DFT results

Ba2BiTaO6 (space group C2/m), -0.75% uniaxial strain parallel to [001] by GW (G₀W₀@HSE06) → calculated band gap 3.85 eV [experiment: Ba2BiTaO6 (R-3): band gap = 3.2 eV (film, 40 nm, optical absorption)]
Sr2TiRuO6 (space group P4/mmm), ordered P4/mmm structure with 67% unlike-atom pairs by DFT-HSE06 → calculated band gap 0.00 eV
C8H8N18O8 (space group P-1), (001) plane strained biaxially by +2%, remaining dimensions unchanged by r2SCAN+D3(BJ) → calculated band gap 1.96 eV
Cs2CaZn2S4 (space group C2/m) by optB88-vdW → calculated band gap 2.46 eV